Calculated properties

Q: What does LDA give for a sheet of 1T-TaS2 (P-3m1) (1 layer)?
A: The work function is 5.26 eV.
Experiment gives TaS2 (P-3m1) a work function of 5.2 eV.

Q: What does PBE+D3(BJ) give for a two-dimensional crystal of β-O5V2 (P2_1/m) (1 ML) (remark: doubtful)?
A: The hole mass (harmonic mean over directions) is 4.039 m_e.

Q: What does LDA give for the (001) surface of LiAlO2 (P41212) (4.7 Å film)?
A: The electron affinity is 2.90 eV.

Q: What does GGA-PBEsol give for Sb replacing Ge in GeNa2O3 (Cmc2_1) (substitution level 1/6)?
A: The net spin moment of the cell is 1 μB and the largest spin moment on one atom is 0.173 μB.

Task: estimate the GGA-PBEsol result for the (100) facet of ordered Cd0.8Hg0.2Te (I-4) (15.4 Å thick).
Answer: electron affinity 4.38 eV

Q: What does GGA-PBE give for D019 Co3W (P6_3/mmc)?
A: The density of states within about 0.2 eV of the Fermi level is 0.679 states/eV per atom, the spin polarisation near the Fermi level is -11.26 % and the largest spin moment on one atom is 0.324 μB.

Task: estimate the HSE03 result for antifluorite Li2S (Fm-3m).
Answer: calculated smallest direct gap 5.043 eV

Task: estimate the WC result for a neutral N interstitial defect in B4Co2FeNi (Amm2) (24-atom supercell, elemental reference states) (remark: doubtful: it includes the strain energy of another functional's geometry).
Answer: formation energy 3.74 eV

Q: What does RPBE+D3 give for the (10-10) surface of AgCl (P63mc) (7.3 Å film)?
A: The electron affinity is 4.52 eV.
When AgCl (Fm-3m) is measured, the electron affinity is 3 eV.

Q: What does GGA-PBE give for the (010) facet of O2Si (Cc) (13.2 Å thick)?
A: The mean distance to the nearest neighbour is 1.593 Å, the distance between the film's outermost nuclei is 12.10 Å and the shortest distance between two atoms is 1.535 Å.

Q: What does GGA-PBE give for Gd replacing Ce in ceria (CeO2) (Fm-3m) (substitution level 1/8)?
A: The net spin moment of the cell is 5.998 μB and the largest spin moment on one atom is 6.678 μB.

Q: What does MACE-MPA-0 (machine-learned potential) give for Co3RuSi8 (Cmmm)?
A: The formation energy is -0.42 eV per atom.